{"formula": "YPtAl", "sg": "P-6m2", "case": "(0001) surface", "xc": "r²SCAN", "surface energy [J/m²]": 1.3}
{"formula": "NbPTe3Se", "sg": "P1, triclinic", "xc": "r2SCAN+rVV10", "remark": "the magnetic order is undecided", "magnetization M [μB per atom]": 0.1}
{"formula": "KCaGd2Y3O5Cl6", "sg": "Cm, monoclinic", "xc": "HSE", "atomic volume [Å³/atom]": 23}
{"formula": "InGeSi", "sg": "Cmcm", "xc": "r²SCAN", "formation energy [eV/atom]": 0.0}
{"formula": "Ba2Sr2Mn2TaSbO11F", "sg": "I4_1, tetragonal", "xc": "r²SCAN", "theoretical energy band gap [eV]": 0.5}
{"formula": "YMnCoSi2", "sg": "I-4m2, tetragonal", "xc": "r²SCAN", "atomic volume [Å³/atom]": 15}
{"formula": "Zr2RuO6", "sg": "P2_1/c, monoclinic", "xc": "r²SCAN", "highest magnetic moment on any atom [μB]": 1.05, "energy of the lowest non-ferromagnetic order relative to the ferromagnetic state [meV per magnetic atom]": -10}
{"formula": "Zn2SiO4", "sg": "Pnma", "xc": "HSE", "theoretical energy band gap [eV]": 4.7, "experiment": "Zn2SiO4 (willemite, R-3): band gap = 5.4 eV"}
{"formula": "V3In2Sn5", "sg": "Cmmm, orthorhombic", "xc": "r²SCAN", "magnetization M [μB per atom]": 0.0}
{"formula": "NbWCo2", "sg": "C2/m, monoclinic", "xc": "r²SCAN", "magnetization M [μB per atom]": 0.0}
{"formula": "Ca5Ni9", "sg": "R3m, rhombohedral", "case": "(10-14) face", "xc": "r²SCAN", "surface energy [J/m²]": 1.1}
{"formula": "CuPdTe3", "sg": "P2_1/m, monoclinic", "xc": "r2SCAN+rVV10", "magnetization M [μB per atom]": 0.0}
{"formula": "chalcopyrite MgSnSb2", "xc": "r2SCAN+rVV10", "D_calc [g/cm3]": 4.68, "E_hull (compound itself excluded from the hull) [meV/atom]": 22, "atomization energy per atom [eV/atom]": 2.91}
{"formula": "Sc8O7", "sg": "P2/c, monoclinic", "xc": "r²SCAN", "atomic volume [Å³/atom]": 12}
{"formula": "LaSn3Si3", "sg": "R-3", "xc": "r²SCAN", "formation energy [eV/atom]": -0.3}
{"formula": "TiCu3Au2", "sg": "I4/mmm", "xc": "r²SCAN", "D_calc [g/cm3]": 11.91, "E_hull (compound itself excluded from the hull) [meV/atom]": 103, "atomization energy per atom [eV/atom]": 4.01, "N(E_F) [per eV per atom]": 0.42}
{"formula": "MgW2CN2", "sg": "P6_3/mmc, hexagonal", "xc": "r²SCAN", "formation energy [eV/atom]": -0.8}
{"formula": "Hf3Te5", "sg": "C2/m", "xc": "r2SCAN+rVV10", "magnetization M [μB per atom]": 0.0}
{"formula": "DyNiPtO4", "sg": "P-1, triclinic", "xc": "r2SCAN+U", "remark": "4f levels left out", "theoretical energy band gap [eV]": 0.0}
{"formula": "Rb2KNaTc2O3(PO4)2", "sg": "R3, rhombohedral", "xc": "HSE", "atomic volume [Å³/atom]": 16}
{"formula": "LiCdBi", "sg": "P6_3mc, hexagonal", "case": "(21-30) face", "xc": "r2SCAN+D4", "surface energy [J/m²]": 0.4}
{"formula": "Y4AgGa3", "sg": "P63/mmc", "xc": "r²SCAN", "formation energy [eV/atom]": -0.4}
{"formula": "Sr10Ni5O19", "sg": "C2/m, monoclinic", "xc": "r²SCAN", "formation energy [eV/atom]": -2.2}
{"formula": "Ni4FeO5", "sg": "I4/m, tetragonal", "xc": "r2SCAN+U", "D_calc [g/cm3]": 6.58, "E_hull (compound itself excluded from the hull) [meV/atom]": 33}
{"formula": "Mn2VS4", "sg": "C2/m, monoclinic", "xc": "r2SCAN+rVV10", "formation energy [eV/atom]": -1.1}
{"formula": "antiperovskite Rb3AuO", "sg": "Pm-3m, cubic", "xc": "r²SCAN", "atomic volume [Å³/atom]": 33, "experiment": "volume = 33.29 Å³/atom (diffraction)"}
{"formula": "Mo2SiO5", "sg": "I41md", "case": "no spin", "xc": "r²SCAN", "atomic volume [Å³/atom]": 12}
{"formula": "Ca3MoO6", "sg": "R-3, rhombohedral", "xc": "HSE", "theoretical energy band gap [eV]": 4.0}
{"formula": "MgIrAs2Se6", "sg": "P2_1, monoclinic", "xc": "r2SCAN+rVV10", "D_calc [g/cm3]": 6.00, "E_hull (compound itself excluded from the hull) [meV/atom]": 66, "atomization energy per atom [eV/atom]": 3.63}
{"formula": "CoCr4Te8", "sg": "P-3m1, trigonal", "xc": "r2SCANh", "remark": "the magnetic order is undecided", "magnetization M [μB per atom]": 0.9}
{"formula": "Fe8AlGe2Si8", "sg": "P4/mmm", "xc": "r²SCAN", "atomic volume [Å³/atom]": 12}
{"formula": "Ni2CoS6", "sg": "Pbca, orthorhombic", "case": "temperature: 300", "xc": "Boltzmann equation in r2SCAN", "mean relative phonon linewidth at 300 K (BTE, r2SCAN) [%]": 0.81, "relative coherence contribution to the lattice thermal conductivity at 300 K (BTE, r2SCAN) [%]": 5.36}